Simulation summary

formula & symmetry & case & functional & mean atomic volume [A^3/atom] & experiment \\
\hline
HfZrGe2O8 & P2 & - & PET-MAD-S 1.6 (machine-learned potential) & 12.2 & - \\
ZrNiSi2 & Pmn21 & - & PBEsol & 14.1 & - \\
ordered AlAs$_{0.5}$Sb$_{0.5}$ & R3m, rhombohedral & biaxial ε$_∥$ = -0.75%, (0001) plane & PBE+D3 & 26.2 & - \\
ordered Ta$_{1.5}$Nb$_{1.5}$Sn & Pmm2, orthorhombic & uniaxial [100] strain of -1% & PBEsol & 18.1 & - \\
zirconium iron germanide (ZrFe$_6$Ge$_6$) & P6/mmm, hexagonal & biaxial ε$_∥$ = -2.4%, (11-20) plane & r²SCAN & 13.5 & unstrained ZrFe6Ge6 (P6/mmm): volume = 13.59 Å³/atom (diffraction) \\
titanium gallium oxide (TiGaO$_3$) & R3c, rhombohedral & - & LDA & 9.9 & - \\
Al$_7$PAs$_6$ & Imm2, orthorhombic & - & PBE & 23.2 & - \\
tellurium-I & - & biaxial ε$_∥$ = -2.4%, (0001) plane & PBE+D3(BJ) & 30.8 & unstrained Te (P3121): volume = 33.94 Å³/atom (diffraction) \\
ordered Si$_{0.5}$Ge$_{0.5}$ & P3m1, trigonal & 3 GPa & AM05 & 20.8 & - \\
titanium monosilicide & Cmmm, orthorhombic & uniaxial [001] strain of -2% & PET-OMAD-S (machine-learned potential) & 14.0 & - \\
CsCoSiO4 & Pna21 & - & PBE+U & 17.7 & - \\
ordered Mg$_{0.625}$Zn$_{0.375}$O & R3m, rhombohedral & biaxial ε$_∥$ = -1%, (0001) plane & SevenNet-0 (machine-learned potential) & 9.8 & - \\